Calculated properties

Formula	Symmetry	Case	expt.	Method	Theoretical band gap [eV]
cubic RuVSb	F-43m	in the NbRuSb lattice	-	DFT-PBE	0.22
tetragonal Zn3MgO4	I-42m	(100) plane strained biaxially by +1.5%	Zn3MgO4 (alloy, P63mc): band gap 3.83 eV (film, optical absorption)	HSE06@PBE	2.90